Calculated properties

## LiTiPdTl [F-43m]
DFT (r2SCAN) results
formation energy from the elements: -0.32 eV/atom

## In₃NbMoS₄ (indium niobium molybdenum sulfide) [P3m1]
r2SCAN, for the best-conducting or the mean polarisation results
lowest plasmon energy for the most conductive or the average polarisation: 9.03 eV

## La₃Y₂Si₃ (lanthanum yttrium silicide) [P6₃/mcm]
DFT (r2SCAN) results
largest atomic magnetic moment: 0.20 μB
μ0M: 0.12 T
magnitude of the spin polarization at the Fermi level: 17 %
energy advantage of parallel spin alignment over the best alternative arrangement: 16 meV per magnetic atom

## cadmium silicon phosphide (CdSiP₂) [I4̄2d]
r2SCAN+rVV10 results
pressure derivative of the average refractive index (dn/dP): -3.42 10⁻³ per GPa
max. stress optical coefficient (SOC): 39.1 per TPa
largest longitudinal-mode acousto-optic figure of merit: 16.65 10⁻¹⁵ s³/kg
highest value of the Brillouin figure n⁷p²/(ρv): 158.6 10⁻⁹ m² s/kg

## LaPtSi [I41md]
r2SCAN with spin-orbit coupling results
average band spin splitting at the Fermi energy calculated with r2SCAN: 145 meV

## BaAgO₃ (barium silver oxide) [Pm3̄m]
DFT (r2SCAN) results
calculated density: 6.94 g/cc
energy relative to competing phases: 168 meV per atom
E_coh per atom: 3.90 eV/atom
density of states at the Fermi energy: 0.60 per eV per atom

## Y2H3 [P42/mcm]
DFT (r2SCAN) results
magnetic moment: 0.00 μB/atom

## chalcopyrite BeSiAs2 [I-42d]
hybrid DFT (HSE06) results
calculated bandgap energy: 1.65 eV

## Cs₂NaAuO₂ (cesium sodium gold oxide) [Ibam]
DFT (r2SCAN) results
formation energy from the elements: -1.05 eV/atom

## ThPaPt₂ intermetallic [P2₁/c]
DFT-PBEsol results
formation energy from the elements: -0.95 eV/atom

## Sc₄Se₄S [I4/m]
DFT (r2SCAN) results
hyperbolic bandwidth: 0.00 eV
C*ab: 13
CIE L*: 50
a*: -7
yellowness (b*): -10
plasma energy (minimum over polarisation directions): 3.44 eV

## K₂Ge₃O₇ [C2/c]
r2SCAN+rVV10 results
volume per atom: 15.4 Å³/atom

## LiIn₂SbS₂ [I4̄m2]
DFT (r2SCAN) results
volume per atom: 26.5 Å³/atom

## ScAuGe (scandium gold germanide) [P6̄m2]
DFT (r2SCAN) results
formation energy from the elements: -0.77 eV/atom

## Zr2NH2 [P-3m1]
DFT (r2SCAN) results
volume per atom: 10.2 Å³/atom

## ZnGa2TiN4 [P21]
DD-r2SCANH with spin-orbit coupling results
excess of the smallest direct bandgap over the fundamental bandgap at the DD-r2SCANH level: 0.04 eV

## Mg₃InSb₃ (magnesium indium antimonide) [C222₁]
DFT (r2SCAN) results
magnetic moment: 0.00 μB/atom

## Eu₃MgSi₂O₈ [C2/c]
DFT (r2SCAN) results
average sound velocity vm: 3.49 km s⁻¹
maximum sound velocity over all directions: 6.32 km s⁻¹
minimum acoustic velocity v_min over all propagation directions: 2.71 km s⁻¹
characteristic acoustic impedance of the polycrystalline material: 34.8 MRayl
κ_min (Cahill, 300 K): 1.06 W/m-K

## LiLu₂S₃ (lithium lutetium sulfide) [Immm]
DFT-PBEsol results
λ × mean-squared phonon energy: 144 meV²
logarithmically averaged phonon energy ħω_log: 16.0 meV

## K₂Ca(CO₃)₂ [R3̄m]
hybrid DFT (HSE06) results
remark: without LO-TO splitting
top zone-centre optical mode: 1471 1/cm
lab value: highest zone-centre phonon 1401 cm⁻¹ (Raman spectroscopy)

## ScRh₆P₄ (scandium rhodium phosphide) [P6̄m2]
time-dependent LDA results
energy of the dominant peak in the electron energy-loss spectrum from time-dependent DFT: 23.8 eV

## Ti₅Se₄ (titanium selenide) [I4/m]
DFT (r2SCAN) results
solar absorptance of a flat surface: 47 %
T_vis (daylight, 200 nm thick film): 0.0 %

## NaMgSn intermetallic [P6₃/mmc]
r2SCAN+rVV10 results
volume per atom: 24.6 Å³/atom

## PbAs2O6 [P-31m]
DD-RSH-CAM with spin-orbit coupling results
calculated bandgap energy: 4.94 eV

## cubic double perovskite barium zinc tungstate
DFT (r2SCAN) results
volume per atom: 13.4 Å³/atom
lab value: volume 13.37 Å³/atom (diffraction)

## Sn2As12P7 [P-3]
DFT (r2SCAN) results
formation energy from the elements: 0.05 eV/atom

## LiSc(SO₄)₂ [P4̄]
r2SCAN+rVV10 results
calculated density: 2.08 g/cc
energy relative to competing phases: 137 meV per atom
E_coh per atom: 4.98 eV/atom

## Li2Al5H [R-3m]
DFT (r2SCAN) results
calculated density: 2.20 g/cc
energy relative to competing phases: 59 meV per atom
E_coh per atom: 3.04 eV/atom
density of states at the Fermi energy: 0.22 per eV per atom

## copper(I) thiocyanate (CuSCN) [P6₃mc]
r2SCAN+rVV10 results
magnetic moment: 0.00 μB/atom

## GaRhO₃ (gallium rhodium oxide) [R3c]
DFT (r2SCAN) results
calculated density: 7.22 g/cc
energy relative to competing phases: 16 meV per atom
E_coh per atom: 4.83 eV/atom

## potassium scandium molybdate (KScMo₂O₈) [P3̄m1]
DFT (r2SCAN) results
optical dielectric constant calculated with r2SCAN: 3.13

## BiAuTe₃ (bismuth gold telluride) [R3m]
optB86b-vdW results
calculated density: 8.98 g/cc
energy relative to competing phases: 68 meV per atom
density of states at the Fermi energy: 0.66 per eV per atom